Computed values

According to DFT-PBEsol, CsInCl2 (C2/c, #15) has a static k value of 11.5.

According to DFT-PBEsol, Cd2Si2Bi3Sb (C2, #5) has a mean bond length between the Cd site and its 4 nearest neighbours of 2.856 Å.

At the DFT (r2SCAN) level, NaAgF2 (P6_3/mmc, #194) (remark: without LO-TO splitting) shows a highest-frequency Γ mode without LO–TO splitting of 400 cm⁻¹.

According to DFT-PBEsol, ordered PbSnSeS0.5Te0.5 (Cm, #8) (ε_biax = +1% in the (001) plane) has a mean atomic volume of 28.1 Å^3/atom.

According to DFT-PBEsol, ScTiP2 (I4_1/amd, #141) (at the lattice parameters of ScHfP2) has a ρph(300 K) in the ab plane of 45.11 micro-ohm cm, a phonon-limited resistivity along the c axis at 300 K of 62.47 micro-ohm cm, a λ of 0.493 and an electronic MFP λe (T = 300 K) of 3.386 nm.

According to DFT (r2SCAN), NbPt2Ag (P4/mmm, #123) has a mean atomic volume of 16.4 Å^3/atom.

At the hybrid DFT (HSE06) level, Hg7Se2Te5 (R3m, #160) shows a mean atomic volume of 33.6 Å^3/atom.

According to PET-OMAD-S (machine-learned potential), HfZr5Ga3N3 (Cm, #8) has a mean atomic volume of 15.7 Å^3/atom.

At the DFT-PBEsol level, Ga2AlN3 (P3m1, #156) (under uniaxial strain of +2% in the [0001] direction) shows a computed minimum vertical band gap of 2.121 eV. In the lab, Ga2AlN3 (alloy, P63mc) shows a band gap of 4.09 eV (film, photoluminescence peak).

At the r2SCAN+rVV10 level, Ti2CoAl3 (P4/mmm, #123) shows a N(E) within ~0.4 eV of EF of 0.688 states/eV per atom.

At the DFT (r2SCAN) level, Cs2Te5 (C2/m, #12) shows an enthalpy of formation of -0.69 eV atom⁻¹.

According to DFT (LDA), TiO2 (P3_221, #154) has a computed band gap Eg of 3.47 eV. In experiments on TiO2 (phase not stated), the band gap is 3.03 eV (300 K).